Calculated properties

DD-PBE0 predicts that Ag6AsPS8 (Pm, No. 6) (under uniaxial strain of -2.4% in the [100] direction) has a calculated bandgap of 1.79 eV.
MS2 gives LiCu2SbS4 (I-4) a calculated bandgap of 0.36 eV.
HSEsol gives ordered CaMnSn0.75Ge0.25 (I4mm, No. 107) (with the lattice vectors of Sr4Mn4Sn3Ge) a calculated bandgap of 0.00 eV.
rev-vdW-DF2 gives Al3B2As5 (Imm2, No. 44) (biaxial ε∥ = +1.5%, (100) plane) a calculated bandgap of 0.63 eV.
vdW-DF3-opt1 predicts that Cu3PSe4 (P-43m, No. 215) has a calculated bandgap of 0.00 eV. In experiments on Cu3PSe4 (Pmn21), the band gap is 1.35 eV (optical band gap).
MS2 predicts that CaSnSSe (Pmm2, No. 25) (remark: doubtful: the gap is so narrow that the bands may be crossed or inverted) has a calculated bandgap of 0.07 eV.
HSE06 hybrid DFT predicts that RuW2C2N (Amm2, No. 38) has a calculated bandgap of 0.00 eV.
r²SCAN+D3(BJ)-ATM predicts that ScAsS3 (R3c, No. 161) has a calculated bandgap of 1.90 eV.
DFT-LDA gives TaNbNi2Ga2 (P-4m2) (remark: doubtful: the gap is so narrow that the bands may be crossed or inverted) a calculated bandgap of 0.05 eV.
DD-PBE0 predicts that Ba2SnO4 (Pbam, No. 55) has a calculated bandgap of 4.29 eV.
r2SCAN meta-GGA predicts that VMo2AlN4 (P3m1) has a calculated bandgap of 0.00 eV.
SCAN0 gives bct Si (I4/mmm, No. 139) (under uniaxial strain of +1.5% in the [001] direction) (remark: doubtful) a calculated bandgap of 1.48 eV. Experiment gives unstrained Si (phase not stated) a band gap of 1.1 eV (indirect, bulk).